{"compound": "Y2PdAg", "space_group": "P4/mmm", "method": "optPBE-vdW", "C33 [GPa]": 103.7, "C44 [GPa]": 30.65, "Poisson's ratio from the Hill-averaged bulk and shear moduli": 0.333, "longitudinal sound velocity v_l (polycrystalline) [km s⁻¹]": 4.045, "transverse wave speed c_T in a polycrystalline solid [km s⁻¹]": 2.026, "elastic-constant Debye temperature T_D [K]": 238.0}
{"compound": "SrO2", "space_group": "Pna2_1", "method": "PET-OMat-S (machine-learned potential)", "volume per atom [A^3/atom]": 15.3, "observed": "SrO2 (I4/mmm): volume 13.76 Å³/atom (diffraction)"}
{"compound": "HfCuZn", "space_group": "P-6m2", "method": "GGA-PBEsol", "formation energy per atom [eV atom⁻¹]": -0.19}
{"compound": "quaternary Heusler MnCoNiSn", "system": "(001)-plane biaxial strain: +1%", "method": "MACE-MPA-0 (machine-learned potential)", "volume per atom [A^3/atom]": 13.8}
{"compound": "Rb2NaLiZn2O4", "space_group": "Cm", "method": "r²SCAN", "volume per atom [A^3/atom]": 15.1}
{"compound": "Ti2SSe2Te", "space_group": "P3m1", "method": "DFT-LDA", "DOS near E_F (about ±0.2 eV) [states/eV per atom]": 0.362}
{"compound": "HgZn5S3Se3", "space_group": "P3m1", "method": "PBEsol+U", "m_e* [m₀]": 0.12}
{"compound": "α-PbO2", "space_group": "Pbcn", "system": "+1% axial strain in the [100] direction", "method": "vdW-DF3-opt2", "strain energy [meV per atom]": 0.361, "uniaxial stress (tension positive) [GPa]": 0.848}
{"compound": "MgCd2Te3", "space_group": "Cmc2_1", "system": "-1.5% axial strain in the [001] direction", "method": "GGA-PBEsol", "remark": "doubtful", "low-frequency dielectric constant": 9.9}
{"compound": "TiAuIn", "space_group": "F-43m", "system": "(001)-plane biaxial strain: +3%", "method": "HSE", "calculated minimum direct energy gap [eV]": 0.851}
{"compound": "AgHg2GaSe4", "space_group": "I-42m", "system": "cell parameters taken from AgCd2GaSe4", "method": "BEEF-vdW", "calculated band-gap energy [eV]": 0.00}
{"compound": "MgAgZn", "space_group": "Imma", "method": "GGA-PBEsol", "lowest optical-branch frequency at the BZ center (negative for an imaginary mode) [cm^-1]": 40.21, "λ": 0.304, "electron mean free path at room temperature [nm]": 17.08}